1. Cd<sub>3</sub>SSe<sub>2</sub> [Imm2, orthorhombic]: PBE volume 28.5 Å³/atom
2. orthorhombic TiW2ReS8 [Pmm2]: PBE+D3(BJ) volume 17.2 Å³/atom
3. rock-salt GaP [Fm-3m, cubic]: MACE-MPA-0 (machine-learned potential) volume 16.8 Å³/atom; vs observed: GaP (F-43m): volume 20.24 Å³/atom (diffraction)
4. AlInO<sub>3</sub> [R3c, rhombohedral]: PBEsol+D3 volume 10.2 Å³/atom
5. Re<sub>2</sub>WO<sub>9</sub> [P-3m1, trigonal]: LDA (remark: doubtful) volume 13.3 Å³/atom
6. PtPdSe<sub>4</sub> [P2<sub>1</sub>/c, monoclinic]: PBEsol volume 21.9 Å³/atom
7. tetragonal zircon BiVO<sub>4</sub> [I4<sub>1</sub>/amd, tetragonal]: PET-MAD-S 1.6 (machine-learned potential) volume 14.3 Å³/atom; vs observed: volume 14.63 Å³/atom (diffraction)
8. In5PAs4 [R3m]: PBE volume 29.0 Å³/atom